According to DFT (r2SCAN), substitutional Au on the Pt site (site 1 of 3) in monoclinic Pt3Si (sublattice concentration 1/24) has a lattice constant a of 7.706 Å, a lattice constant b of 7.872 Å, a lattice constant c of 5.399 Å, a mean distance from the doped site to its 2 nearest neighbours of 2.566 Å and a change in volume per atom of 0.630 %.
At the DFT (r2SCAN) level, Ba4GeTeIBr (space group P2/m) shows a bulk modulus of 22 GPa.
At the r²SCAN+D3(BJ) level, substitutional Te on the S site in 2H-gallium(II) sulfide (sublattice concentration 1/16) shows a computed widest gap near the Fermi level of 1.825 eV and a computed gap between filled and empty levels of 1.825 eV. Measurements on undoped GaS (beta, hexagonal layered, P63/mmc) find a band gap of 2.62 eV (single crystal, 10 K, optical transmission).
At the DFT (r2SCAN) level, substitutional vanadium on the Cr site in Cr4AgZnS8 (space group F-43m) (x_V = 25%) shows a density of states within about 0.4 eV of the Fermi level of 0.340 states/eV per atom, a spin polarisation near the Fermi level of 84.44 %, a net spin moment of the cell of 10 μB and a largest spin moment on one atom of 2.814 μB.
According to rev-vdW-DF2, BaCu (space group R-3m) has a density of states within about 0.2 eV of the Fermi level of 0.635 states/eV per atom and a mean Fermi velocity of 3.767 10⁵ m/s.
According to DFT (LDA), CoZnSn (space group Ama2) has a density of states within about 0.2 eV of the Fermi level of 0.583 states/eV per atom.
According to DFT (PBEsol), the (11-20) surface of Ag3Cu4 (space group R-3m) (5.5 Å film) has a surface energy of 1.36 J/m².
According to DFT (PBEsol), the (001) surface of Ruddlesden-Popper strontium orthotitanate (thickness t = 18.8 Å) has an ionization potential of 4.07 eV.